First-principles data

Crystal & Symmetry & System & Method & Remark & Result & observed \\
\hline
magnesium ditantalate (MgTa2O6) & #38 & - & DFT-PBEsol & - & compression modulus 59 GPa & MgTa2O6 (P42/mnm): bulk modulus = 205.8 GPa (powder, high-pressure synchrotron X-ray diffraction) \\
TiNbZn2 & #123 & under uniaxial strain of +2% in the [100] direction & DFT-r2SCAN & - & atomic volume 16 Å³/atom & - \\
ScTi3N4 & Cmmm & - & DFT-PBEsol & - & computed band gap Eg 0.0 eV & - \\
NBrCl & P-1 & - & r²SCAN+D3(BJ) & - & computed smallest direct gap 2.144 eV & - \\
MgBeZn2S4 & #160 & - & PET-OMat-S (machine-learned potential) & - & atomic volume 19 Å³/atom & - \\
CdMg7S5Se3 & P3m1 & - & DFT-HSE06 & - & computed band gap Eg 3.3 eV & - \\
Pb2SbI & #166 & - & DFT-HSE06 & - & atomic volume 36 Å³/atom & - \\
ordered In2Se2.5S0.5 & #6 & in the Sc4Se5S lattice & AM05 & - & computed smallest direct gap 0.495 eV & - \\
scandium digermanide (ScGe2) & #63 & ε_biax = -1% in the (001) plane & mBEEF & - & density of states within about 0.2 eV of the Fermi energy 0.364 states/eV per atom; E(ε) − E(0) 7.634 meV/atom; direction-averaged in-plane stress σip (positive for tension) -1.716 GPa & - \\
HfRu2Cd & #123 & - & DFT-r2SCAN & - & E_form -0.2 eV/atom & - \\
Sc2AsPO6 & R3m & - & RPA@r²SCAN & - & mixing energy relative to ScAsO3 and ScPO3 in the R3m structure -1.142 meV/atom & - \\
Al2In & #12 & - & DFT-r2SCAN & - & lowest zone-centre optic mode frequency (negative when imaginary) 71.95 cm-1 & - \\
InGa2Al2Sb5 & Cm & - & DFT-HSE06 & - & computed band gap Eg 1.1 eV & - \\
Zr4AlAsN2 & #187 & in the Ti4AlAsN2 lattice & DFT-r2SCAN & - & average nearest-neighbor distance ⟨dNN⟩ 2.275 Å; average nearest-neighbor distance at the 3-coordinate Zr site 2.159 Å & - \\
CuSn2GaO4 & #12 & under uniaxial strain of +3% in the [001] direction & DFT-HSE06 & without LO-TO splitting & top zone-centre optical mode 641 cm-1 & - \\
HAlSe2 & #8 & - & DFT-PBEsol & - & density ρ 3.988 g/cm3; average nearest-neighbor distance ⟨dNN⟩ 1.939 Å; unit-cell edge length a 6.497 Å; unit cell dimension b 3.754 Å; unit cell dimension c 6.715 Å; β (conventional cell) 109.0 ° & - \\
Sn3HfO8 & #12 & - & PET-OMat-S (machine-learned potential) & - & mean κ_lat (T = 300 K) 19.68 W m-1 K-1; average lattice thermal conductivity of the isotopically pure crystal at 300 K 20.19 W m-1 K-1 & - \\
Zr3WIn2C2 & #156 & - & DFT-r2SCAN & - & E_form -0.6 eV/atom & - \\
Cr2MoVN4 & #156 & - & TM & - & E_form -0.7 eV/atom & - \\
PtAg3 & #221 & - & DFT-r2SCAN & - & unit-cell edge length a 4.051 Å; density ρ 12.95 g/cm3; average nearest-neighbor distance ⟨dNN⟩ 2.865 Å; distance from platinum to the closest atom in its first coordination shell 2.865 Å; longest Pt bond length in the first coordination shell 2.865 Å & - \\
BaAsPN4 & #9 & - & r²SCAN50+SOC & - & computed smallest direct gap 7.082 eV & - \\
rock salt titanium(III) nitride & #225 & ε_biax = +1% in the (111) plane & DFT-PBEsol & without LO-TO splitting & top zone-centre optical mode 524 cm-1 & - \\
Sr4SnTe5 & #139 & under uniaxial strain of -0.75% in the [001] direction & MACE-MPA-0 (machine-learned potential) & - & atomic volume 37 Å³/atom & - \\
ordered Cd0.2Zn0.8O & #12 & - & DFT-r2SCAN & - & atomic volume 10 Å³/atom & - \\